AgMgF4 (space group P21/c, #14); SevenNet-0 (machine-learned potential); lowest optical phonon at the zone centre (negative if imaginary) 63.10 cm⁻¹
ZnSe (space group Cm, #8), point defect Cd_{Zn} (site 3 of 6), 1 of 18 replaced; r2SCAN; computed widest gap near the Fermi level 1.792 eV; computed gap between filled and empty levels 1.792 eV; vs experiment: undoped ZnSe (phase not stated): band gap = 2.7 eV (300 K, direct; zincblende and wurtzite not distinguished)
Ga3CoLa3Ge2 (space group P31m, #157), neutral point defect Ga_{La}, supercell size: 27 atoms, reference: pure elements; HSE06 (remark: doubtful: it includes the strain energy of another functional's geometry); formation energy 2.62 eV
V2CaO6 (space group C2/m, #12); PBEsol; computed widest gap near the Fermi level 2.831 eV; computed gap between filled and empty levels 2.831 eV
TaCaN2 (space group R-3m, #166); PBEsol; volume 11.8 Å³ per atom
In3PdSc4, film with its surfaces parallel to the (110) planes, thickness ≈ 9 Å, indices referred to the ordered cell, Tl substituted for the outermost In; r2SCAN; density of states within about 0.2 eV of the Fermi level 0.759 states/eV per atom
LuCsTe2 (space group P63/mmc, #194), (11-20) surface, film 11.0 angstroms in thickness; MS1; electron affinity 2.29 eV
ZnNiCe (space group P-62m, #189), neutral point defect Vac_{Ni} (9-fold site), supercell of 27 atoms; r2SCAN; density of states within about 0.4 eV of the Fermi level 2.083 states/eV per atom
AlBN2 (space group R3m, #160), (11-20) surface, film 4.3 angstroms in thickness; SCAN+rVV10; computed smallest direct gap 1.490 eV
V2O3 (space group Ia-3, #206); PBEsol; density of states within about 0.4 eV of the Fermi level 0.704 states/eV per atom; spin polarisation near the Fermi level 95.32 %; largest spin moment on one atom 1.689 μB; vs experiment: ordered moment = 0.71 μB (cubic bixbyite, for V, 4 K, neutron powder diffraction)
Ta4Al2CN (space group P-3m1), P substituting for N, 1 in 4; r2SCAN; density of states within about 0.4 eV of the Fermi level 0.308 states/eV per atom
IrRuCa2O6 (space group C2/m, #12); r2SCAN; volume 11.3 Å³ per atom
Zr5Sc3N8 (space group R-3m, #166), neutral point defect Vac_{Zr} (site 2 of 3), supercell of 32 atoms; r2SCAN+SOC; density of states within about 0.4 eV of the Fermi level 0.212 states/eV per atom
CuSrGe (space group I41md, #109), (110) surface, film 7.6 angstroms in thickness; r2SCAN+D3(BJ); surface energy 1.06 J/m²
Rh2Sc3 (space group P-3m1, #164), (0001) surface, film 16.6 angstroms in thickness; HSE06; computed band gap 0.00 eV
Au4HfSc (space group C2/m, #12), (010) surface, film 7.0 angstroms in thickness; PBEsol; work function 4.13 eV
Hf2ScSi2 (space group P4/mbm, #127), (100) surface, film 3.5 angstroms in thickness; HSE03+SOC (remark: doubtful: it includes the strain energy of another functional's geometry); surface energy 2.25 J/m²
Cu5Si (space group P-62m, #189), (10-10) surface, film 3.8 angstroms in thickness; r2SCAN; mean distance to the nearest neighbour 2.416 Å; distance between the film's outermost nuclei 2.383 Å; shortest distance between two atoms 2.379 Å
Mo5W4Zr (space group P4/mmm, #123); HISS; computed band gap 0.00 eV
CsMnBiCl6 (space group P312), neutral Bi interstitial, 27-atom cell; PBEsol+DMFT; largest lasting moment of a d shell in the paramagnet 4.853 μB; largest instantaneous moment of a d shell 4.867 μB
Nb5Si4 (space group P63/mcm), neutral Si vacancy (8-fold site), 36-atom cell; HISS; density of states within about 0.4 eV of the Fermi level 0.349 states/eV per atom
HgSnCs2Br6 (space group R-3, #148), (11-20) surface, film 12.0 angstroms in thickness; HISS; computed smallest direct gap 2.543 eV
Al6Ga2Sr (space group P4/mmm, #123), neutral point defect Vac_{Al} (site 3 of 3), supercell of 36 atoms; rMS-RPBEl (remark: doubtful); density of states within about 0.4 eV of the Fermi level 0.398 states/eV per atom
YNaPO4F (space group C2/m, #12), point defect Ca_{Y}, 1 of 4 replaced; PBEsol; computed widest gap near the Fermi level 5.444 eV; computed gap between filled and empty levels 0.000 eV